First-principles data

According to DFT-PBEsol, Ga₂Se₂Te (space group I4₁md) (biaxially strained by +1.5% in the (001) plane) has a calculated lowest direct band-gap energy E_dir of 1.694 eV. Experiment gives PtCu3 (Pm-3m) a band gap of 0 eV (ordered L1_2, metallic, no gap). According to LDA (VWN), Cu3Au-type PtCu₃ has a calculated Eg of 0.00 eV. In experiments on unstrained TiO2 (P42/mnm), the volume is 10.41 Å³/atom (diffraction). According to rigid-ion Morse (force field), titanium(IV) oxide(B) (space group C2/m) ([100] axis strained uniaxially by +1%) (remark: doubtful: it relaxed to a cell whose proportions differ from the given one's by over 8%) has an average volume per atom of 12.3 Å³/atom. According to PBEsol+SOC, Cs₂MnF₄ (cesium tetrafluoromanganate(II)) (space group I4/mmm) (remark: not the ground state) has a maximum site-projected spin moment of 4.539 μB and a maximum absolute site-resolved orbital moment m_orb of 0.001 μB. At the DFT (r2SCAN) level, AlTiTaO6 (space group P42nm) shows a hole eff. mass (directional harmonic avg.) of 1.877 m_e. At the hybrid DFT (HSE06) level, MgIn2AlSn2 (space group Ibam) (remark: doubtful) shows a DOS within ~0.4 eV of EF of 0.279 states/eV per atom. At the hybrid DFT (HSE06) level, NaPb₃Ta₂O₉ (space group P3̄m1) shows an average volume per atom of 13.9 Å³/atom. According to SevenNet-0 (machine-learned potential), Ba2Fe3O5 (space group Immm) has a lowest zone-centre optic mode frequency (negative when imaginary) of 55.75 cm^-1. According to DFT (r2SCAN), Rh₇Au (space group Fm3̄m) has a ΔHf of 0.11 eV per atom. At the hybrid DFT (HSE06) level, Pd₂CuAl (space group P4/mmm) (in the Pd₂CuIn lattice) shows a calculated Eg of 0.00 eV. According to LAK, TlPbI₃ (thallium lead triiodide) (space group Cmcm) (+3.6% (001) biaxial strain, out-of-plane dimension fixed) has an average electron effective mass of 0.42 m_e. According to MACE-MPA-0 (machine-learned potential), ordered Pb₂SnSe₂.₅Te₀.₅ (space group P3m1) (2 GPa) has an average volume per atom of 28.9 Å³/atom. At the DFT (r2SCAN) level, HfTa₂Si₂C₅ (space group R3m) shows an average volume per atom of 13.0 Å³/atom. At the r2SCAN+rVV10 level, InTaNi₂ (space group P4/mmm) (in the AlTaNi₂ lattice) shows a DOS within ~0.2 eV of EF of 0.717 states/eV per atom and a mean carrier speed at the Fermi energy of 4.718 10⁵ m/s. At the DFT (r2SCAN) level, MgAu₂CoC (space group P4/mmm) shows a DOS within ~0.2 eV of EF of 0.426 states/eV per atom, an electron spin polarization in an energy window around EF of -61.67 %, a Hill-averaged shear modulus GH of 34.06 GPa, a VRH-averaged elastic modulus E of 94.12 GPa, a C11 of 200.7 GPa and a C12 of 83.97 GPa. At the DSH level, Ca₂SeF₂ (space group P3̄m1) (in the Ca₂SF₂ lattice) shows a calculated lowest direct band-gap energy E_dir of 5.205 eV. According to hybrid DFT (HSE06), ScInGaNiO6 (space group R3) has a net magnetic moment μ of 0.10 μB/atom. At the r2SCAN+D3(BJ) level, CFN (space group Pmmn) shows an average volume per atom of 16.4 Å³/atom. At the SevenNet-l3i5 (machine-learned potential) level, TiSiP (space group P4/nmm) shows an incompressibility of 153 GPa. At the DFT (r2SCAN) level, Pb₂FeH₆ (space group Fm3̄m) shows a strong-absorption edge at α = 10 × 10⁴ cm⁻¹ of 2.671 eV, a 589 nm reflectivity of 29.85 %, an index of refraction at 589 nm of 3.398, an extinction coefficient κ (λ = 589 nm) of 0.182, an index of refraction at 193 nm of 1.457 and an extinction coefficient κ (λ = 193 nm) of 2.982. In the lab, MgF2 (P42/mnm) shows a band gap of 12.0 eV. According to HSE06@PBE, sellaite (magnesium difluoride) has a calculated Eg of 9.46 eV. At the r2SCAN+rVV10 level, Ba₂MgZnN (space group P4/mmm) shows an average volume per atom of 27.1 Å³/atom. At the DFT (LDA) level, NaCN (space group R3m) shows a calculated Eg of 5.12 eV. At the r2SCAN+rVV10 level, C₅H₄F₂OS₂ (space group C2/c) (biaxially strained by +1.5% in the (100) plane) (remark: doubtful) shows an average electron effective mass of 2.68 m_e. At the PET-OMat-S (machine-learned potential) level, Na2SnI4 (space group Cmmm) (remark: without LO-TO splitting) shows a highest optical phonon frequency at Γ of 153 cm^-1. According to DFT (r2SCAN), Be₂HgZn₂Se₅ (space group R3m) ([112̄0] axis strained uniaxially by -1.5%) has a cell length a of 3.922 Å, a unit-cell parameter c of 49.11 Å, a density ρ of 5.728 g cm⁻³, an average nearest-neighbor distance of 2.348 Å, a minimum first-shell distance around Hg of 2.596 Å and a largest Hg–ligand distance in the first coordination shell of 2.622 Å. According to DFT (r2SCAN), Hf2W2N3 (space group Imm2) (-1% biaxial strain in the (010) plane) has a largest W–ligand distance in the first coordination shell of 2.295 Å and an out-of-plane strain normal to (010) of 0.482 %. At the DFT (r2SCAN) level, ordered ZnS₀.₂₅Se₀.₇₅ (space group Amm2) ([010] axis strained uniaxially by -1.5%) shows a cell length a of 3.957 Å, a b lattice parameter of 7.795 Å, a unit-cell parameter c of 11.29 Å, a density ρ of 5.061 g cm⁻³, an average nearest-neighbor distance of 2.387 Å and a minimum first-shell distance around S of 2.345 Å. According to HSE06+BSE, AlAsSiS (space group P3m1) (biaxially strained by +0.5% in the (0001) plane) has a 589 nm reflectivity of 26.84 % and an index of refraction at 589 nm of 3.150. According to DFT-PBEsol, Ni₁₁Si₅ (space group Pm3̄m) has a DOS within ~0.4 eV of EF of 0.589 states/eV per atom, a C11 of 223.8 GPa, a C12 of 228.6 GPa and a C44 of 126.6 GPa. According to DFT-PBEsol, ordered MnS₀.₅Te₀.₅ (space group Pmc2₁) has a DOS within ~0.2 eV of EF of 0.605 states/eV per atom, an electron spin polarization in an energy window around EF of -51.79 % and a maximum site-projected spin moment of 4.169 μB. According to optB88-vdW, SrPdCuAsSb (space group P4/nmm) (remark: doubtful) has a DOS within ~0.2 eV of EF of 0.408 states/eV per atom.